Calculated properties

In experiments on SbTeI (C2/m), the formation enthalpy is -55.9 kJ/mol, or -0.193 eV per atom (at 298 K, by electromotive force measurements). HSE06+D3 gives SbTeI (antimony telluride iodide) [R3m, #160] a formation energy of -0.22 eV per atom.
r2SCAN+rVV10 predicts that Na2LiP [Cmcm] has a formation energy of -0.51 eV per atom.
DFT-PBEsol gives KBeSb [P63/mmc, #194] a formation energy of -0.23 eV per atom.
r2SCAN+rVV10 gives TiTa6W [Pm-3, #200] a formation energy of 0.02 eV per atom.
DFT-r2SCAN gives MgNiZnGe [F-43m, #216] a formation energy of -0.02 eV per atom.
DFT-r2SCAN gives LiSrH2F [P4/mmm, #123] a formation energy of -1.63 eV per atom.
DFT-r2SCAN gives Li2CaSiO4 (lithium calcium orthosilicate) [Pmn21, #31] a formation energy of -2.90 eV per atom.
DFT-r2SCAN predicts that ThCo2Si2 [I4/mmm, #139] has a formation energy of -0.74 eV per atom.
DFT-r2SCAN predicts that KNiPo2 [R-3m, #166] has a formation energy of -0.32 eV per atom.
DFT-PBEsol gives ReIrP [F-43m, #216] a formation energy of -0.07 eV per atom.
r2SCAN+rVV10 gives BaNbO2N [Pmc21, #26] a formation energy of -2.62 eV per atom.
r2SCAN+rVV10 predicts that Rb4HgP2 [R-3m, #166] has a formation energy of -0.46 eV per atom.
r2SCAN+rVV10 gives KSbP2Se6 [P21, #4] a formation energy of -0.44 eV per atom.
DFT-r2SCAN gives LuRh [Pm-3m] a formation energy of -1.02 eV per atom.
DFT-r2SCAN predicts that ZnNbVO6 [Cm, #8] has a formation energy of -2.45 eV per atom.
r2SCAN+rVV10 predicts that Y3MgN [Cmcm, #63] has a formation energy of -0.78 eV per atom.
DFT-r2SCAN predicts that CsRbS8 [C2, #5] has a formation energy of -0.46 eV per atom.
DFT-r2SCAN gives Mg2RuH4 [Cmcm, #63] a formation energy of -0.39 eV per atom.
Experiment gives MgZn2 (P63/mmc) a formation enthalpy of -32.7 kJ/mol (MgZn2 type (C14), 298 K). DFT-r2SCAN gives eta-MgZn2 [P63/mmc] a formation energy of -0.17 eV per atom.
DFT-r2SCAN predicts that LaTaF8 [P-4, #81] has a formation energy of -3.88 eV per atom.
DFT-HSE06 gives Li2MgGe [F-43m, #216] a formation energy of -0.37 eV per atom.
DFT-r2SCAN gives Nb5Ge2B [I4/mcm] a formation energy of -0.54 eV per atom.
DFT-PBEsol predicts that TaSbO4 [Cc, #9] has a formation energy of -2.28 eV per atom.
r2SCAN+D4 predicts that Au2SO4 [Ccce] has a formation energy of -0.66 eV per atom.
r2SCAN+rVV10 predicts that KH3TeO4 [P21, #4] has a formation energy of -1.26 eV per atom.
DFT-r2SCAN gives Sc2BC2 [I4/mmm, #139] a formation energy of -0.69 eV per atom.
DFT-r2SCAN predicts that KNa(IO3)2 [R3, #146] has a formation energy of -0.96 eV per atom.
DFT-PBEsol predicts that SrLaTa2N5 [P4/mmm, #123] has a formation energy of -1.37 eV per atom.
DFT-r2SCAN gives K2Hf(AsO4)2 [P-3, #147] a formation energy of -2.20 eV per atom.
r2SCAN+rVV10 predicts that Nb2CP MAX phase has a formation energy of -0.91 eV per atom.
r2SCAN+rVV10 predicts that NaTa2Nb2O6 [P4/mmm, #123] has a formation energy of -2.52 eV per atom.
DFT-HSE06 gives SrGaSiH [P3m1] a formation energy of -0.46 eV per atom.